Calculations on ordered AgCdI2.5Cl0.5 (space group No. 8) with PET-OMAD-S (machine-learned potential) (remark: doubtful: it relaxed to a cell whose proportions differ from the given one's by over 8%) yield a volume of 33.5 Å³ per atom.
Calculations on ordered Cs0.5K0.5SbO2 (space group No. 5) with r2SCAN+D3(BJ) yield a mean electronic relative permittivity of 3.299 and a long-wavelength refractive index (mean over directions) of 1.816.
Calculations on NTaTi (space group No. 164) with OFR2 yield a volume of 12.7 Å³ per atom.
Calculations on AlMnSn (space group No. 131) with HSE12s (remark: doubtful) yield a lowest optical phonon at the zone centre (negative if imaginary) of -55.35 cm⁻¹.
With rVV10, we obtain for Al3AsGaN3 (space group No. 8) a theoretical band gap of 0.00 eV.
With DFT-PBEsol, we obtain for ordered MgS0.6Se0.4 (space group No. 119) (remark: without LO-TO splitting) a top optical phonon of 381 cm⁻¹.
With SCAN, we obtain for As2BGa2Sb (space group No. 156) a volume of 21.2 Å³ per atom.
Calculations on MoTa4 (space group No. 166) (+0.75% uniaxial strain along [11-20]) with DFT-PBEsol (remark: without LO-TO splitting) yield a top optical phonon of 207 cm⁻¹.
With HSE06+D3(BJ), we obtain for ZnBr2 (space group P42/nmc) a theoretical band gap of 4.28 eV.
Calculations on InSrZn2 (space group No. 216) with PET-OMAD-S (machine-learned potential) yield an elastic constant C11 of 51.31 GPa, an elastic constant C12 of 37.08 GPa and an elastic constant C44 of -8.85 GPa.
Experimentally, Li2O (Fm-3m) has a formation enthalpy of -598 kJ/mol, or -2.066 eV/atom (298 K, Kubaschewski thermochemical tables). With DFT-r2SCAN, we obtain for Li2O (space group P42/mnm) an energy of formation of -1.97 eV per atom.
With HISS+SOC, we obtain for NaS2Sc (space group No. 166) (on the lattice of ScCuS2) a theoretical band gap of 3.76 eV.